{"compound": "zinc-blende GaAs", "space_group": "F-43m", "measured": "volume 22.59 Å³/atom (diffraction)", "method": "DFT (PBE)", "V/N [A^3/atom]": 24.0}
{"compound": "ZrGeO₄", "space_group": "P-4m2", "measured": "ZrGeO4 (I41/a): volume 10.41 Å³/atom (diffraction)", "method": "DFT (PBE)", "V/N [A^3/atom]": 11.0}